alpha-AgGaO2 (R-3m)
functional: DFT-HSE06
electron Fermi-surface complexity factor calculated with the HSE06 hybrid functional: 1
HSE06 electron effective mass along the lightest direction: 0.25 m0
largest principal electron effective mass (HSE06): 0.48 m0
assured electron complexity factor (HSE06): 1
assured HSE06 electron DOS effective mass: 0.38 m0
minimum direct CB1–CB2 splitting near the CBM (HSE06, up to 5 eV): 4.55 eV

cubic Ga4GeS4(1 1 1) surface (Pa-3)
functional: DFT-r2SCAN
surface energy per unit area: 0.6 J/m2

beta-PbTeO3
functional: DFT-r2SCAN
atomic volume: 17 A^3/atom
lab value: PbTeO3 (C2/c): volume 17.79 Å³/atom (diffraction)

trigonal V6C5, isolated Cu solute atom
functional: DFT-r2SCAN
ΔH_sol(Cu): 2.46 eV
heat of solution of copper at its solubility limit: 2.46 eV
volume change per Cu solute atom: 0.8 Å3
enthalpy of solution at saturation relative to that from the pure element: 0.00 eV